Computed values

compound  space group  method  remark  E$_{form}$ [eV atom⁻¹]  measured
cubic YOF  F-43m  SevenNet-l3i5 (machine-learned potential)  -  -3.80  YOF (R-3m): formation enthalpy -1235 kJ/mol (powder, 298 K, oxide melt drop solution calorimetry)
BiVSe4  Cmcm  SCAN  doubtful: it includes the strain energy of another functional's geometry  -0.35  -
LaYAl$_2$O$_6$  P4/mmm  GGA-PBE  -  -3.25  -
Fe$_5$Ni$_3$  Cmmm  SevenNet-0 (machine-learned potential)  -  -0.03  -